Simulation summary

r2SCAN+rVV10 predicts that TiNb2TaC4 (P2/m, monoclinic) has an average volume per atom of 11 Å^3/atom.
MACE-MPA-0+D3(BJ) (machine-learned potential) gives BiS2 (bismuth disulfide) (C2/m, monoclinic) an average volume per atom of 23 Å^3/atom.
PET-MAD-S 1.6 (machine-learned potential) gives ordered Ga0.25Al0.75N (Cm, monoclinic) an average volume per atom of 11 Å^3/atom.
WC predicts that Ga3PAs2 (Imm2) has an average volume per atom of 22 Å^3/atom.
PBEsol predicts that ordered LaNiGa1.5Al0.5 (Amm2, orthorhombic) ((010) biaxial strain, ε = +1.5%) has an average volume per atom of 20 Å^3/atom.
PBEsol predicts that BaAl2HfO6 (I-42m, tetragonal) has an average volume per atom of 11 Å^3/atom.
r²SCAN predicts that IrCu6Al (R-3m) (-1% biaxial strain in the (0001) plane) has an average volume per atom of 12 Å^3/atom.
PBE gives Ba2ZrSnO6 (P4/mmm, tetragonal) an average volume per atom of 15 Å^3/atom.
PBE predicts that CaNi2As2 (I4/mmm, tetragonal) has an average volume per atom of 17 Å^3/atom.
Tersoff (force field) gives Ge5Si9 (C2, monoclinic) ((001) biaxial strain, ε = -0.8%) an average volume per atom of 21 Å^3/atom.
PET-MAD-S 1.6 (machine-learned potential) predicts that Tl3AsSe3 (thallium arsenic selenide) (R3m, rhombohedral) has an average volume per atom of 30 Å^3/atom. Experiment gives it a volume of 28.50 Å³/atom (diffraction).
rev-vdW-DF2 predicts that HfZrS4 (C2/m) (C2/m order with 67% unlike pairs) (remark: doubtful: it relaxed to a cell whose proportions differ from the given one's by over 8%) has an average volume per atom of 22 Å^3/atom.
PET-OMat-S (machine-learned potential) predicts that MgAl2 (Fmmm, orthorhombic) has an average volume per atom of 18 Å^3/atom.
LDA predicts that Ba3Al2Si2 (Immm, orthorhombic) ((100) biaxial strain, ε = +3%) has an average volume per atom of 31 Å^3/atom. In experiments on unstrained Ba3Al2Si2 (Immm), the volume is 29.86 Å³/atom (diffraction).
LDA predicts that Pb4S3Se (Cmmm) (-1.5% biaxial strain in the (001) plane) has an average volume per atom of 25 Å^3/atom.
PBEsol gives TeMoO6 (P4/mmm, tetragonal) (5 GPa) an average volume per atom of 13 Å^3/atom.
PBE predicts that LuTaO4 (lutetium tantalate) (P2/c, monoclinic) has an average volume per atom of 13 Å^3/atom. Experimentally, LuTaO4 (P2/c) has a volume of 11.92 Å³/atom (diffraction).
PBE gives B2 RuTa (Pm-3m) an average volume per atom of 16 Å^3/atom. Measurements on it find a volume of 16.19 Å³/atom (diffraction).
PET-OMat-S (machine-learned potential) gives SnGe (P63mc) (-1.6% uniaxial strain along [11-20]) an average volume per atom of 30 Å^3/atom.
PBE predicts that ordered Mg0.5Cd0.5Se (P3m1, trigonal) has an average volume per atom of 28 Å^3/atom.
MACE-MPA-0 (machine-learned potential) gives Ga3N2As (P3m1, trigonal) an average volume per atom of 15 Å^3/atom.
PBEsol predicts that Co4N (Pm-3m) has an average volume per atom of 10 Å^3/atom.
vdW-DF2 gives InAu7O4 (C2/m, monoclinic) an average volume per atom of 21 Å^3/atom.
PBEsol gives K2AgGaH6 (Fm-3m) (at 9 GPa) an average volume per atom of 10 Å^3/atom.
r²SCAN predicts that WGeSi (Cm) (-1.5% uniaxial strain along [010]) has an average volume per atom of 14 Å^3/atom.
MACE-MPA-0 (machine-learned potential) predicts that Sr3LaTaAl3O12 (Amm2, orthorhombic) (uniaxial strain ε = -0.8% along [100]) has an average volume per atom of 12 Å^3/atom.
PET-MAD-S 1.6 (machine-learned potential) gives CaIn2P2 (P63/mmc, hexagonal) an average volume per atom of 25 Å^3/atom. Measurements on it find a volume of 24.39 Å³/atom (90 K, diffraction).
WC gives Pb3ZnTaP4 (P-43m, cubic) (8 GPa) an average volume per atom of 24 Å^3/atom.
LDA gives CuPt-ordered GaAs0.5Sb0.5 (R3m, rhombohedral) an average volume per atom of 25 Å^3/atom.
MACE-MPA-0 (machine-learned potential) gives purple plague (AuAl2) (Fm-3m, cubic) an average volume per atom of 19 Å^3/atom. As measured, it has a volume of 18.00 Å³/atom (diffraction).
SevenNet-0 (machine-learned potential) gives HfSiO4 (hafnium silicate) (Ima2, orthorhombic) an average volume per atom of 25 Å^3/atom. In the lab, HfSiO4 (I41/amd) shows a volume of 10.73 Å³/atom (diffraction).
r²SCAN predicts that LaZn (Pm-3m) has an average volume per atom of 26 Å^3/atom. Measurements on LaZn (Pm-3m) find a volume of 26.37 Å³/atom (diffraction).